DFT results

At the r2SCAN level, RhAs2 [P21/c, #14] shows a crystal density of 8.008 g cm⁻³, an average nearest-neighbor distance of 2.437 Å, a length of lattice vector a of 6.092 Å, a b of 6.103 Å, a length of lattice vector c of 6.179 Å and an angle β between the conventional lattice vectors a and c of 114.2 °. In the lab, RhAs2 (P21/c) shows a density of 8.15 g/cm³ (arsenopyrite, 298 K).
According to HSE06, BaNbP2O8 [C2/m, #12] (remark: without LO-TO splitting) has a highest-frequency Γ mode without LO–TO splitting of 1206 cm^-1.
According to DSH, BeZn2S3 [Imm2, #44] has a theoretical VBM–CBM gap of 4.69 eV.
At the MACE-MPA-0+D3(BJ) (machine-learned potential) level, CaH4O2Br2 [C2/m, #12] shows an E_f of -1.63 eV atom⁻¹.
At the PBEsol level, tetragonal SrC2 [I4/mmm, #139] (under biaxial strain of +2.4% in the (110) plane) (remark: without LO-TO splitting) shows a highest-frequency Γ mode without LO–TO splitting of 1847 cm^-1. Experimentally, unstrained SrC2 (I4/mmm) has a highest zone-centre phonon of 1847 cm⁻¹ (powder, Raman).
At the MACE-MPA-0 (machine-learned potential) level, Li2Sr2BrCl5 [P1, #1] (using the Li2Ca2BrCl5 cell parameters) (remark: without LO-TO splitting) shows a highest-frequency Γ mode without LO–TO splitting of 300 cm^-1.
At the PET-MAD-S 1.6 (machine-learned potential) level, Be6S5O [P31m, #157] (under biaxial strain of -0.8% in the (0001) plane) shows a V/N of 12.8 Å3/atom.
According to rev-vdW-DF2, Ga7P3Bi2Sb2 [R3m, #160] (remark: doubtful: it includes the strain energy of another functional's geometry) has an E_f of -0.10 eV atom⁻¹.
According to HSE06+BSE, Na2AlGaS4 [I-42m, #121] (using the Na2AlGaSe4 cell parameters) has a RI at 589 nm (incl. excitons) of 2.366.
According to PBEsol+DMFT, 3R-MoS2 (-1.5% strain applied along the [11-20] axis) has a theoretical VBM–CBM gap of 0.95 eV.
According to r2SCAN, CdZn7Se2Te6 [Pmm2, #25] (under biaxial strain of -0.8% in the (010) plane) has an εs of 10.5.
According to r2SCAN, Ga4NP2As [Cm] (+2.4% biaxial strain in the (001) plane, other dimensions held) (remark: without LO-TO splitting) has a highest-frequency Γ mode without LO–TO splitting of 537 cm^-1.
According to PBEsol, KNa2N9 [C2/m] has a direction-averaged hole mass mh (harmonic mean) of 2.314 m₀, a Voigt–Reuss–Hill shear modulus of 5.90 GPa, a Hill-averaged Young's modulus of 16.28 GPa, a maximum zone-centre phonon frequency ω_max of the modelled cell of 2161 cm^-1, an E_mix (ref. KN3 and NaN3, both R-3m) of 4.088 meV/atom and a Poisson's ratio νH in the Hill approximation of 0.379.
According to HSE06, ZnIn3AsTe4 [P1, #1] has a length of lattice vector a of 6.203 Å, a b of 7.573 Å, a length of lattice vector c of 7.597 Å, a crystal density of 5.555 g cm⁻³ and an average nearest-neighbor distance of 2.640 Å.
At the MACE-MPA-0 (machine-learned potential) level, Ta3Mn2Fe [P4/mmm, #123] (using the V3Mn2Fe cell parameters) (remark: without LO-TO splitting) shows a highest-frequency Γ mode without LO–TO splitting of 361 cm^-1.
According to HSE06, LaCuGa2Al [Imm2, #44] (using the LaPtGa2Al cell parameters) has a theoretical VBM–CBM gap of 0.00 eV.
According to rev-vdW-DF2, PtSe2 [C2/m, #12] has a theoretical VBM–CBM gap of 0.00 eV. Experiment gives PtSe2 (1T, P-3m1) a band gap of 0.62 eV (film, bilayer, scanning tunneling spectroscopy).
At the AK13 level, ilmenite CdSnO3 shows an average ε∞ of 3.936 and a long-wavelength index of refraction (isotropic average) of 1.984.
According to LDA, Pt3Al [P-6m2, #187] has an E_f of -0.49 eV atom⁻¹. In the lab, Pt3Al (P4/mbm) shows a formation enthalpy of -280 kJ/mol (quoted from the de Boer 1988 and Pretorius 1991 compilations).
According to LDA, anti-Ruddlesden-Popper Ca4Sb2O [I4/mmm] (on the lattice of Ca4Bi2O) has a theoretical VBM–CBM gap of 0.93 eV.
At the PBEsol level, RhCoP [F-43m, #216] shows an elastic stiffness constant C44 of 61.66 GPa, a Poisson's ratio νH in the Hill approximation of 0.331, a polycrystalline longitudinal elastic wave velocity vl of 6.602 km/s, a shear sound speed (polycrystalline) of 3.317 km/s and a θD from the mean sound velocity of 477.8 K.
According to PET-OMat-S (machine-learned potential), Ni2CuAl3 [Cmmm, #65] (remark: without LO-TO splitting) has a highest-frequency Γ mode without LO–TO splitting of 330 cm^-1.
According to HSE06, Ag2ZnSiSSe3 [Cm, #8] (under biaxial strain of -1.6% in the (100) plane) has a theoretical VBM–CBM gap of 1.61 eV.
At the HSE06+D3(BJ) level, β-SeO2 (under biaxial strain of -1.6% in the (001) plane) (remark: without LO-TO splitting) shows a highest-frequency Γ mode without LO–TO splitting of 961 cm^-1.
According to HSE06, GeSi3 [P-3m1, #164] has a theoretical smallest direct gap of 1.391 eV.
At the SCAN level, Cu2In2SSe3 [C2, #5] (remark: doubtful: it includes the strain energy of another functional's geometry) shows an E_f of -0.53 eV atom⁻¹.
At the r2SCAN level, Sc3InGaN5 [R3m, #160] shows a direction-averaged hole mass mh (harmonic mean) of 0.613 m₀.
According to LDA, V2NbSb [Ama2, #40] has a theoretical VBM–CBM gap of 0.00 eV.
At the r2SCAN level, Na2HfSeO6 [R-3, #148] shows a theoretical VBM–CBM gap of 2.61 eV.
According to GW (G₀W₀@HSE06), B3P2N [P3m1, #156] has a theoretical smallest direct gap of 2.454 eV.
At the r2SCAN level, Na2CdSiSe2Te2 [C2] shows an E_f of -0.74 eV atom⁻¹.
According to HSE06+D3(BJ), ZrSn2Se4Te2 [P3m1, #156] (under biaxial strain of -0.75% in the (0001) plane) has a N(E) within ~0.2 eV of EF of 0.106 states/eV per atom, a strain-induced change in total energy of 1.053 meV/atom and an average in-plane normal stress (+ tensile, − compressive) of -0.774 GPa.